PET-MAD-S 1.6 (machine-learned potential) predicts that PbSi3C2Ge2 (space group Pmm2) has an enthalpy of formation of 0.4 eV/atom.

GFN1-xTB (tight binding) predicts that tetragonal ZrTi3O8 (space group P-4m2) (at 8 GPa) has an atomic volume of 10 A^3/atom.

rev-vdW-DF2 gives orthorhombic AgAu3O8 (space group Amm2) an atomic volume of 13 A^3/atom.

GW (G0W0 from PBE) predicts that rock-salt lead telluride (space group Fm-3m) has a calculated bandgap energy of 0.9 eV. Experimentally, it has a band gap of 0.19 eV (rock salt, 4 K, earlier experiment).

PBE+D2 gives hexagonal SbVSe4 (space group P-6m2) a density of states within about 0.2 eV of the Fermi energy of 0.424 states/eV per atom, a spin polarisation near the Fermi level of -22.99 % and a largest single-site spin moment (m_max) of 0.909 μ_B.

EAM (force field) gives L10 PtPd (+0.75% biaxial strain in the (001) plane) (remark: without LO-TO splitting) a top zone-centre optical mode of 193 cm-1.

rigid-ion Morse (force field) gives monoclinic GeSi2O6 (space group C2) (-1% uniaxial strain along [001]) an atomic volume of 14 A^3/atom.

PET-OMat-S (machine-learned potential) predicts that monoclinic IrPt2NiSi4 (space group Pm) (-1.5% biaxial strain in the (001) plane) has a strain energy E_s of 6.474 meV/atom and an average in-plane stress (σ_xx + σ_yy)/2 (tensile > 0) of -4.932 GPa.